DFT results

trigonal Ta₂LiNaO₄ (P-3m1), Na_Li⁰ center, biaxially strained by -0.8% in the (0001) plane, cell of 32 atoms by DFT (PBEsol) → calculated largest spacing between adjacent energy levels near the Fermi level 1.662 eV, calculated E_gap (HOMO-LUMO) 1.662 eV
orthorhombic TiHf₃O₈ (Fmm2) by hybrid DFT (HSE06) → calculated largest spacing between adjacent energy levels near the Fermi level 5.051 eV, calculated E_gap (HOMO-LUMO) 5.051 eV
InGa2AlO6 (Cm) by DFT (PBE) → calculated largest spacing between adjacent energy levels near the Fermi level 2.278 eV, calculated E_gap (HOMO-LUMO) 2.278 eV
triclinic Ga₄In₂P₃As₃ (P1), Al_In center (next to 1 As and 3 P), on 1 of 6 sublattice sites by HSE06@PBE → calculated largest spacing between adjacent energy levels near the Fermi level 1.595 eV, calculated E_gap (HOMO-LUMO) 1.595 eV
In3AlN4 (Pm), Ga substituting for Al, 1 in 4 by PBE+D4 → calculated largest spacing between adjacent energy levels near the Fermi level 0.320 eV, calculated E_gap (HOMO-LUMO) 0.320 eV
trigonal Zn₃CdO₄ (P3m1), Vac_Zn⁰ center (site 3 of 3), 32-atom simulation cell by HSE06+D3(BJ) → calculated largest spacing between adjacent energy levels near the Fermi level 1.136 eV, calculated E_gap (HOMO-LUMO) 0.221 eV, total spin moment m_s of the cell 2 Bohr magnetons, largest single-site spin moment (m_max) 0.415 Bohr magnetons; vs measured: Zn3CdO4 (alloy, P63mc): band gap = 2.46 eV (film, near-band-edge luminescence)
15R-ZnS (R3m) by DFT (PBEsol) → calculated largest spacing between adjacent energy levels near the Fermi level 2.115 eV, calculated E_gap (HOMO-LUMO) 2.115 eV; vs measured: ZnS (zincblende, F-43m): band gap = 3.8 eV (direct)
monoclinic GeSi₅N₈ (Pm), Ge_Si⁰ center (site 3 of 5), 28-atom simulation cell by mBJ → calculated largest spacing between adjacent energy levels near the Fermi level 5.442 eV, calculated E_gap (HOMO-LUMO) 5.442 eV
trigonal YLaO₃ (P3m1) by hybrid DFT (HSE06) → calculated largest spacing between adjacent energy levels near the Fermi level 5.550 eV, calculated E_gap (HOMO-LUMO) 5.550 eV
monoclinic CrLiO₂ (C2/m), Cr_Li⁰ center, 32-atom simulation cell by hybrid DFT (HSE06) (remark: doubtful: the moment doesn't fit the electron count, so bands are partly filled on this k-mesh) → calculated largest spacing between adjacent energy levels near the Fermi level 1.742 eV, calculated E_gap (HOMO-LUMO) 0.000 eV, total spin moment m_s of the cell 4 Bohr magnetons, largest single-site spin moment (m_max) 3.670 Bohr magnetons
orthorhombic Al₄PAs₃ (Pmm2), Ge_As center (site 2 of 2), on 1 of 12 sublattice sites by DFT (r2SCAN) → calculated largest spacing between adjacent energy levels near the Fermi level 1.348 eV, calculated E_gap (HOMO-LUMO) 0.000 eV
In₂SeS, Sb_Se center in a sheet, on 1 of 8 sublattice sites by DFT (r2SCAN) → calculated largest spacing between adjacent energy levels near the Fermi level 1.439 eV, calculated E_gap (HOMO-LUMO) 0.464 eV
AlCl₃, 2D slab by HSE03 → calculated largest spacing between adjacent energy levels near the Fermi level 6.693 eV, calculated E_gap (HOMO-LUMO) 6.693 eV
monoclinic AlSc₂N₃ (P2/m), Vac_Sc⁰ center (site 3 of 3), 24-atom simulation cell by hybrid DFT (HSE06) (remark: doubtful: the moment doesn't fit the electron count, so bands are partly filled on this k-mesh) → calculated largest spacing between adjacent energy levels near the Fermi level 1.357 eV, calculated E_gap (HOMO-LUMO) 0.000 eV, total spin moment m_s of the cell 1.999 Bohr magnetons, largest single-site spin moment (m_max) 0.467 Bohr magnetons
monoclinic KH₂PO₃Te (Cm), As_P center, on 1 of 4 sublattice sites by DFT (r2SCAN) → calculated largest spacing between adjacent energy levels near the Fermi level 2.466 eV, calculated E_gap (HOMO-LUMO) 2.466 eV
InGaAlP3 (P3m1), Si substituting for Al (site 1 of 2), 1 in 6 by HSE06+D3(BJ) → calculated largest spacing between adjacent energy levels near the Fermi level 1.569 eV, calculated E_gap (HOMO-LUMO) 0.000 eV, total spin moment m_s of the cell 1 Bohr magnetons, largest single-site spin moment (m_max) 0.074 Bohr magnetons
trigonal AlGa₂As₃ (P3m1) by optB86b-vdW → calculated largest spacing between adjacent energy levels near the Fermi level 0.406 eV, calculated E_gap (HOMO-LUMO) 0.406 eV
monoclinic AlGa₃As₄ (Cm), Vac_Ga⁰ center (site 1 of 3), 32-atom simulation cell by PW91 (remark: doubtful: the moment doesn't fit the electron count, so bands are partly filled on this k-mesh) → calculated largest spacing between adjacent energy levels near the Fermi level 0.267 eV, calculated E_gap (HOMO-LUMO) 0.000 eV; vs measured: Ga0.75Al0.25As (alloy, F-43m): band gap = 1.81 eV (film, 300 K, direct, reflectivity)
orthorhombic Al₂ScN₃ (Immm), B_Al center, on 1 of 10 sublattice sites by DFT (PBEsol) → calculated largest spacing between adjacent energy levels near the Fermi level 1.380 eV, calculated E_gap (HOMO-LUMO) 1.380 eV
MoW₂S₃Se₃, Br_S center (site 2 of 3) in a sheet, on 1 of 9 sublattice sites by HSE06@PBE → calculated largest spacing between adjacent energy levels near the Fermi level 1.260 eV, calculated E_gap (HOMO-LUMO) 0.627 eV, total spin moment m_s of the cell 1 Bohr magnetons, largest single-site spin moment (m_max) 0.329 Bohr magnetons
tetragonal AlGa₂ScN₄ (P-42m), Y_Sc center, on 1 of 4 sublattice sites by DFT (PBEsol) → calculated largest spacing between adjacent energy levels near the Fermi level 2.152 eV, calculated E_gap (HOMO-LUMO) 2.152 eV
orthorhombic SnPbF₄ (C222₁) by DFT (PBEsol) → calculated largest spacing between adjacent energy levels near the Fermi level 3.156 eV, calculated E_gap (HOMO-LUMO) 3.156 eV; vs measured: SnPbF4 (fluorite, Fm-3m): band gap = 3.5 eV (quenched to room temperature)
trigonal ZnCdO₂ (P3m1) by r2SCANh → calculated largest spacing between adjacent energy levels near the Fermi level 1.190 eV, calculated E_gap (HOMO-LUMO) 1.190 eV
trigonal W₄Se₇Te (P3m1), I_Se center (site 2 of 7), on 1 of 28 sublattice sites by DFT (r2SCAN) → calculated largest spacing between adjacent energy levels near the Fermi level 0.384 eV, calculated E_gap (HOMO-LUMO) 0.000 eV
beta-Si₃N₄ by PBE0@PBE → calculated largest spacing between adjacent energy levels near the Fermi level 6.496 eV, calculated E_gap (HOMO-LUMO) 6.496 eV; vs measured: Si3N4 (amorphous): band gap = 5.0 eV (stoichiometric)
2H-WS₂, Sᵢ⁰ center, 24-atom simulation cell by hybrid DFT (HSE06) → calculated largest spacing between adjacent energy levels near the Fermi level 1.389 eV, calculated E_gap (HOMO-LUMO) 1.389 eV; vs measured: undoped WS2 (2H, P63/mmc): band gap = 1.35 eV
monoclinic GeSi₂N₄ (Pm), Vac_Si⁰ center (site 2 of 4), 28-atom simulation cell by RPBE → calculated largest spacing between adjacent energy levels near the Fermi level 2.582 eV, calculated E_gap (HOMO-LUMO) 0.000 eV
orthorhombic WO₃ (Cmcm), Nb_W center, dopant: Nb, 12.5% by DFT (PBE) → calculated largest spacing between adjacent energy levels near the Fermi level 1.410 eV, calculated E_gap (HOMO-LUMO) 0.000 eV; vs measured: undoped WO3 (P21/c): band gap = 2.7 eV
HfSSe, 2D slab by hybrid DFT (HSE06) → calculated largest spacing between adjacent energy levels near the Fermi level 1.417 eV, calculated E_gap (HOMO-LUMO) 1.417 eV
monoclinic SnSi₅C₆ (Pm), P_Si center (site 1 of 5), on 1 of 10 sublattice sites by DFT (PBEsol) → calculated largest spacing between adjacent energy levels near the Fermi level 0.693 eV, calculated E_gap (HOMO-LUMO) 0.000 eV
monoclinic Ge₃Si₃N₈ (Pm) by DFT (PBE) → calculated largest spacing between adjacent energy levels near the Fermi level 3.341 eV, calculated E_gap (HOMO-LUMO) 3.341 eV
monoclinic ZrHfBr₈ (P2), Brᵢ⁰ center, 30-atom simulation cell by HSE06@PBE → calculated largest spacing between adjacent energy levels near the Fermi level 2.012 eV, calculated E_gap (HOMO-LUMO) 1.408 eV, total spin moment m_s of the cell 1 Bohr magnetons, largest single-site spin moment (m_max) 0.306 Bohr magnetons